{"compound": "triiron tetraoxide", "space_group": "Imma, No. 74", "method": "r2SCAN+U", "V/N [Å³ per atom]": 10.7, "observed": "Fe3O4 (Fd-3m): volume 10.57 Å³/atom (293 K, diffraction)"}
{"compound": "NaCdAs", "space_group": "P4/nmm, No. 129", "method": "r2SCAN+rVV10", "enthalpy of formation [eV/atom]": -0.47}